r²SCAN predicts that Ge2NbN4 in P63/mmc (remark: the magnetic order is undecided) has a site magnetic moment (max.) of 0.38 Bohr magnetons, a magnetic polarization J of 0.13 T, an absolute value of the spin polarization at EF of 68 % and a lowest energy among non-FM spin configurations, referenced to FM of 0.6 meV per magnetic atom. r²SCAN predicts that Sc2Fe3Co in Cmcm has a site magnetic moment (max.) of 2.67 Bohr magnetons, a magnetic polarization J of 0.91 T, an absolute value of the spin polarization at EF of 2 % and a lowest energy among non-FM spin configurations, referenced to FM of 180 meV per magnetic atom. HSE06 gives Rb2GdScO4 in P2/m a site magnetic moment (max.) of 6.87 Bohr magnetons, a magnetic polarization J of 0.00 T and a lowest energy among non-FM spin configurations, referenced to FM of -1 meV per magnetic atom. r2SCAN+U predicts that Cu7PbCa8F32 in #65 (remark: the magnetic order is undecided) has a site magnetic moment (max.) of 0.80 Bohr magnetons, a magnetic polarization J of 0.02 T and a lowest energy among non-FM spin configurations, referenced to FM of 0.0 meV per magnetic atom. r2SCAN+U+rVV10 gives Mn4As3O11H5 in #2 (remark: the magnetic order is undecided) a site magnetic moment (max.) of 4.26 Bohr magnetons, a magnetic polarization J of 0.00 T and a lowest energy among non-FM spin configurations, referenced to FM of -5 meV per magnetic atom. r²SCAN predicts that BeIrTi2 in #216 has a site magnetic moment (max.) of 0.70 Bohr magnetons, a magnetic polarization J of 0.21 T, an absolute value of the spin polarization at EF of 98 % and a lowest energy among non-FM spin configurations, referenced to FM of 9 meV per magnetic atom. r2SCAN+U+rVV10 gives CoHPO3·H2O in #31 a site magnetic moment (max.) of 2.62 Bohr magnetons, a magnetic polarization J of 0.00 T and a lowest energy among non-FM spin configurations, referenced to FM of -4 meV per magnetic atom. HSEsol predicts that TaIn17Sb6S36 in #6 (remark: the magnetic order is undecided) has a site magnetic moment (max.) of 0.79 Bohr magnetons and a magnetic polarization J of 0.02 T. r²SCAN gives FeTb6Sb2 in #189 (remark: 4f moments left out) a site magnetic moment (max.) of 2.71 Bohr magnetons, a magnetic polarization J of 0.02 T, an absolute value of the spin polarization at EF of 27 % and a lowest energy among non-FM spin configurations, referenced to FM of 43 meV per magnetic atom. r2SCAN+U gives FeO in #71 (remark: the magnetic order is undecided) a site magnetic moment (max.) of 3.45 Bohr magnetons and a magnetic polarization J of 0.00 T. When FeO (Fm-3m) is measured, the ordered moment is 4.03 μB (for Fe, for the composition Fe₀.₉₉O, at 8 K, by neutron diffraction, on a powder). r²SCAN gives Ru4GdCsSi4 in #123 (remark: the magnetic order is undecided) a site magnetic moment (max.) of 7.05 Bohr magnetons, a magnetic polarization J of 0.00 T, an absolute value of the spin polarization at EF of 0.00 % and a lowest energy among non-FM spin configurations, referenced to FM of -1 meV per magnetic atom. r²SCAN gives Co8Mn3BaGe3As2 in #123 (remark: the magnetic order is undecided) a site magnetic moment (max.) of 3.19 Bohr magnetons, a magnetic polarization J of 0.00 T, an absolute value of the spin polarization at EF of 0.00 % and a lowest energy among non-FM spin configurations, referenced to FM of -4 meV per magnetic atom. r²SCAN gives AlCoY2 in #194 (remark: the magnetic order is undecided) a site magnetic moment (max.) of 1.04 Bohr magnetons, a magnetic polarization J of 0.00 T, an absolute value of the spin polarization at EF of 0.00 % and a lowest energy among non-FM spin configurations, referenced to FM of -3 meV per magnetic atom. r²SCAN gives Co3Mn in #225 a site magnetic moment (max.) of 3.36 Bohr magnetons, a magnetic polarization J of 2.30 T, an absolute value of the spin polarization at EF of 55 % and a lowest energy among non-FM spin configurations, referenced to FM of 200 meV per magnetic atom. When Co0.75Mn0.25 (alloy, Fm-3m) is measured, the ordered moment is 0.6 μB (for Co, average moment) and the saturation moment per atom is 0.5 μB (magnetisation). r²SCAN predicts that Sc3HfC2 in R-3m (remark: the magnetic order is undecided) has a site magnetic moment (max.) of 0.51 Bohr magnetons, a magnetic polarization J of 0.00 T, an absolute value of the spin polarization at EF of 0.00 % and a lowest energy among non-FM spin configurations, referenced to FM of 0.0 meV per magnetic atom. r2SCAN+U gives CoRb2As2O7 in #113 a site magnetic moment (max.) of 2.53 Bohr magnetons, a magnetic polarization J of 0.00 T and a lowest energy among non-FM spin configurations, referenced to FM of -5 meV per magnetic atom.